Simulation summary

* yttrium orthotantalate (No. 119): MACE-MPA-0 (machine-learned potential) volume 15.2 Å³/atom [lab value: YTaO4 (P2/c): volume 12.22 Å³/atom (diffraction)]
* NbVN2 (P4/mmm): PBE volume 9.9 Å³/atom
* tantalum monophosphide (No. 187): PBEsol volume 15.5 Å³/atom
* HfIr2Si4Ti (No. 6), (001) in-plane biaxial strain of -1%: PET-MAD-S 1.6 (machine-learned potential) volume 14.8 Å³/atom
* Ni3O4 (No. 227): r2SCAN volume 9.3 Å³/atom
* Ge2N8Si3Zr (No. 5): PET-OMAD-S (machine-learned potential) volume 11.0 Å³/atom
* orthorhombic calcium dibromide, under uniaxial strain of +1% in the [010] direction: PBE volume 33.7 Å³/atom [lab value: unstrained CaBr2 (Pnnm): volume 32.74 Å³/atom (diffraction)]
* NiRu (R-3m), +3.6% biaxial strain in the (0001) plane: CHGNet 0.3.0 (machine-learned potential) volume 13.1 Å³/atom
* Co2Si2Zr (No. 139), (001) in-plane biaxial strain of +1%: PBEsol volume 13.4 Å³/atom
* Na6CS (P-6m2): PBE volume 21.9 Å³/atom
* CaZnO2 (R3m): r²SCAN+rVV10 volume 14.5 Å³/atom
* CdCl8Li6 (No. 225): LDA volume 17.0 Å³/atom
* CHfNTi (No. 123), under uniaxial strain of +1.6% in the [001] direction: PBEsol volume 11.0 Å³/atom
* Sc3AlN4 (P4/mmm), +2.4% uniaxial strain along [110]: PET-OMAD-S+D3(BJ) (machine-learned potential) volume 10.4 Å³/atom
* cupric sulfide (No. 131): PBEsol volume 17.4 Å³/atom [lab value: CuS (P63/mmc): volume 17.01 Å³/atom (diffraction)]
* BaO6PbSn2 (No. 123): PBEsol volume 13.8 Å³/atom